{"formula": "tetragonal FePdMn2N", "sg": "P4/mmm", "xc": "DFT (PBEsol)", "near-Fermi-level density of states (DOS, window half-width ≈ 0.2 eV) [states/eV per atom]": 1.048, "spin polarization ratio near the Fermi energy [%]": -11.22, "max. atomic spin moment ms [μB]": 2.755}
{"formula": "orthorhombic Mn2CoSi3", "sg": "Cmmm", "xc": "PET-OMat-S (machine-learned potential)", "remark": "not the ground state", "cell volume per atom [Å3/atom]": 13}
{"formula": "Nb5CrC3N3", "sg": "P3m1", "xc": "PET-OMat-S (machine-learned potential)", "compression modulus [GPa]": 293}
{"formula": "B2 CoGa", "sg": "Pm-3m", "case": "-1.5% biaxial strain in the (111) plane", "xc": "DFT (r2SCAN)", "lattice parameter a [Å]": 2.826, "density ρ [g/cc]": 9.468, "mean nearest-neighbour distance [Å]": 2.433, "minimum distance from Ga to its nearest neighbors [Å]": 2.433, "distance from gallium to the furthest atom in its first coordination sphere [Å]": 2.490, "strain along the (111) plane normal [%]": 1.093, "measured": "unstrained CoGa (Pm-3m): a = 2.878 Å (diffraction)"}
{"formula": "tetragonal AgSc4AlSe8", "sg": "P-42m", "xc": "DFT (r2SCAN)", "density ρ [g/cc]": 3.874, "mean nearest-neighbour distance [Å]": 2.491, "lattice parameter a [Å]": 5.988, "c-axis length [Å]": 11.31, "average nearest-neighbor distance at the 4-coordinate Sc site [Å]": 2.581}
{"formula": "trigonal PdTi7Ge4", "sg": "P-3m1", "xc": "MACE-MPA-0 (machine-learned potential)", "remark": "without LO-TO splitting", "ω_max(Γ) [cm⁻¹]": 276}
{"formula": "orthorhombic Ga4AlAsP4", "sg": "Imm2", "xc": "DFT (PBEsol)", "formation enthalpy [eV per atom]": -0.4}
{"formula": "orthorhombic InBPAs", "sg": "Pmn2_1", "xc": "DFT (r2SCAN)", "minimum optical phonon frequency ω_min at the Γ point (imaginary modes negative) [cm⁻¹]": 61.78}
{"formula": "cubic AuCu", "sg": "Pm-3m", "case": "on the lattice of PdCu", "xc": "DFT (r2SCAN)", "near-Fermi-level density of states (DOS, window half-width ≈ 0.2 eV) [states/eV per atom]": 0.269, "mean Fermi speed [10⁵ m/s]": 11.90, "GH [GPa]": 37.71, "Hill-averaged Young's modulus [GPa]": 107.7, "C11 [GPa]": 254.2, "C12 [GPa]": 250.1, "measured": "unstrained AuCu (fcc, Fm-3m): Young's modulus = 102.97 GPa (polycrystal)"}
{"formula": "rhombohedral GeCl3", "sg": "R-3", "case": "at 3 GPa", "xc": "PBEsol0", "remark": "doubtful: the result may owe much to the strain of another method's geometry", "reflectance R at λ = 589 nm [%]": 8.845, "n(589 nm)": 1.847, "n(193 nm)": 2.168, "imaginary refractive index (193 nm)": 0.300}
{"formula": "tetragonal SrRh4P3", "sg": "P4/mmm", "xc": "DFT (r2SCAN)", "cell volume per atom [Å3/atom]": 17}
{"formula": "rhombohedral Ag3Co3Al", "sg": "R3m", "xc": "DFT (r2SCAN)", "near-Fermi-level density of states (DOS, window half-width ≈ 0.2 eV) [states/eV per atom]": 0.588, "spin polarization ratio near the Fermi energy [%]": -52.01, "max. atomic spin moment ms [μB]": 2.057}
{"formula": "La2NiSe4", "sg": "Fmmm", "xc": "DFT (r2SCAN)", "max. atomic spin moment ms [μB]": 1.082}
{"formula": "tetragonal ScSn2TaO6", "sg": "P4/mmm", "xc": "DFT (r2SCAN)", "calculated energy band gap [eV]": 1.9}
{"formula": "monoclinic Cs4BiPO5", "sg": "Cm", "xc": "HSE06+BSE", "50th-percentile optical transition energy [eV]": 6.613}
{"formula": "Ge3Si4C3", "sg": "Cm", "case": "+1.5% biaxial strain in the (100) plane, other dimensions held", "xc": "DFT (r2SCAN)", "mean nearest-neighbour distance [Å]": 2.028, "minimum distance from C to its nearest neighbors [Å]": 1.907, "distance from carbon to the furthest atom in its first coordination sphere [Å]": 2.087}